How well do first-principles methods describe ludlockite PbFe4As10O22?

Density: calculated: r2SCAN+U+rVV10 4.66 g/cm³ | expt.: 4.4 g/cm³ (ludlockite, measured specific gravity)
Volume: calculated: r2SCAN+U+rVV10 14.74 Å³/atom | expt.: 15.02 Å³/atom (diffraction)